Simulation summary

Crystal, Space group, System, Functional, Result, experimental value
Mg3Sn, Cmmm, -, DFT-PBEsol, formation energy -0.12 eV/atom, -
SnGe, P63/mmc, "(10-10) surface, slab thickness = 10.1 Å", r2SCAN+SOC, "near-Fermi-level density of states (DOS, window half-width ≈ 0.2 eV) 0.389 states/eV per atom", -
Mn3Si, Fm-3m, -, DFT-r2SCAN, "near-Fermi-level density of states (DOS, window half-width ≈ 0.4 eV) 0.858 states/eV per atom; spin polarization near EF 23.40 %; maximum atom-resolved spin moment 2.833 Bohr magnetons", "ordered moment = 0.19 μB (single crystal, for Mn, single-crystal neutron diffraction)"
ZnSiN2, P3m1, -, DFT-PBE, me* 0.22 m_0, -